[PBEsol] Mg6SiGe2 (Immm), Sb_Ge, dopant: Sb, 25%: lattice constant a = 4.534 Å, lattice constant b = 6.427 Å, lattice constant c = 13.58 Å, mean distance from the doped site to its 8 nearest neighbours = 2.913 Å, change in volume per atom = 3.102 %
[BLYP+D3] ordered InSe0.5S0.5 (Pmn2_1): mean electron mass = 0.33 m_e
[PET-OMat-S+D3(BJ) (machine-learned potential)] HfSSe (P2_1/m): volume = 23.1 Å³/atom
[PBEsol] ordered Ge0.25Si0.75 (P-4m2): lattice constant a = 3.887 Å, lattice constant c = 5.496 Å
[PBEsol] Ga2Al2GeO8 (C2/m), (001) surface, 22.9 Å film: ionization energy = 6.76 eV
[PBE] WGe (P2_13), (001)-oriented surface, 5.0-Å-thick slab: work function = 4.49 eV
[MACE-MPA-0 (machine-learned potential)] PbSbO2Br (I4mm): energy of formation = -1.34 eV/atom
[MACE-MPA-0 (machine-learned potential)] Fe3Co5Pt8 (Amm2): bulk modulus = 224 GPa
[rSCAN] Cs3OI (P6_3/mmc): mean electron mass = 0.35 m_e
[WC] SnZrGe2O8 (C222) (remark: doubtful: it includes the strain energy of another functional's geometry): energy of formation = -2.06 eV/atom
[LDA] AlInS3 (P6_3/mmc), (10-10)-oriented surface, 10.2-Å-thick slab: calculated band gap = 0.95 eV
[PBEsol+D3(BJ)] lithium selenoindate (Pna2_1): calculated band gap = 1.62 eV; vs experiment: band gap = 2.8 eV (295 K, optical absorption)
[r2SCAN+D3(BJ)] Ga3In3Se5Te (Cm): hole mass (harmonic mean over directions) = 0.260 m_e
[PBE] ordered W0.5Mo0.5N (P3m1), Mo_W (q = 0) (site 1 of 2), 32-atom simulation cell, -2% equibiaxial strain parallel to (0001): mean outward shift of the defect site's first shell of neighbours = 0.011 Å, largest shift of a host atom = 0.013 Å
[GLLB-SC] Bi2Te2Se (R-3m), sheet, 2 layers: calculated band gap = 0.91 eV; vs experiment: Bi2Te2Se (R-3m): band gap = 0.3 eV (n-type)
[PBE] ordered Hg0.6Zn0.4Se0.4Te0.6 (R3m), (11-20)-oriented surface, 4.5-Å-thick slab: electron affinity = 3.83 eV
[PBEsol] Al3CuNi2 (P4mm), Mn_Ni (next to 9 Al, 1 Cu and 4 Ni), 1 out of 8: density of states within about 0.4 eV of the Fermi level = 0.434 states/eV per atom, spin polarisation near the Fermi level = -0.45 %, net spin moment of the cell = 0.894 μB, largest spin moment on one atom = 0.777 μB
[PBEsol] yttrium monoaluminate (R-3): volume = 11.2 Å³/atom; vs experiment: YAlO3 (P63/mmc): volume = 12.34 Å³/atom (diffraction)
[r2SCAN+D4] face-centered cubic gold, (311)-oriented surface, 3.7-Å-thick slab: calculated band gap = 0.00 eV; vs experiment: bulk Au (Fm-3m): band gap = 0 eV (a metal, no gap)
[PBE] MoTa2 (Fmmm), (001)-oriented surface, 13.6-Å-thick slab: work function = 4.67 eV
[HSE06] BiCuSeO (P4/nmm): calculated smallest direct gap = 1.470 eV
[HSE06@PBE] Sn2ZrS6 (C2/m), nanosheet, 2-layer stack: ionization energy = 7.21 eV
[PBE] CuPt-ordered Ga2PAs (R3m), S substituting for P, 14.3% S: lattice constant a = 4.001 Å, lattice constant c = 19.54 Å, mean distance from the doped site to its 4 nearest neighbours = 2.508 Å, change in volume per atom = 1.417 %
[PBEsol] GaAlN2 (P3m1), (11-20) surface, 4.8 Å film (remark: doubtful: it includes the strain energy of another functional's geometry): surface energy = 2.23 J/m2
[PBEsol] GeCSi4 (P-1): volume = 16.7 Å³/atom
[PBE] delta3-molybdenum mononitride, Ru_Mo (site 2 of 2), 1 out of 16: lattice constant a = 5.745 Å, lattice constant c = 5.674 Å, mean distance from the doped site to its 6 nearest neighbours = 2.223 Å, change in volume per atom = -0.035 %
[PBE+D3(BJ)] scandium sesquitelluride (R-3m), nanosheet, 1-layer slab: cleavage energy = 0.44 J/m2
[PBEsol] Al4ThC4 (I4/m), V_C (q = 0), supercell size: 27 atoms: density of states within about 0.4 eV of the Fermi level = 0.169 states/eV per atom
[SCAN] SnNaP (Cmc2_1), Ge_P, (10-10) biaxial strain ε∥ = +1% (ordered-cell indexing), 1 of 8 sublattice sites (remark: doubtful: the moment doesn't fit the electron count, so bands are partly filled on this k-mesh): net spin moment of the cell = 0.694 μB, largest spin moment on one atom = 0.098 μB
[PET-OMat-S (machine-learned potential)] ordered ZnSe0.5Te0.25S0.25 (I-42m), V_Se (q = 0), pure-element reservoirs, 32-atom supercell: defect formation energy = 3.22 eV
[PBEsol] In4P2AsSb (P-4m2), neutral Sb-on-As antisite, under -0.75% of biaxial strain in the (001) plane, 32-atom cell: mean outward shift of the defect site's first shell of neighbours = 0.123 Å, largest shift of a host atom = 0.124 Å
[PBE] ordered Sn0.5Ge0.25Si1.25C (Pm): calculated band gap = 0.00 eV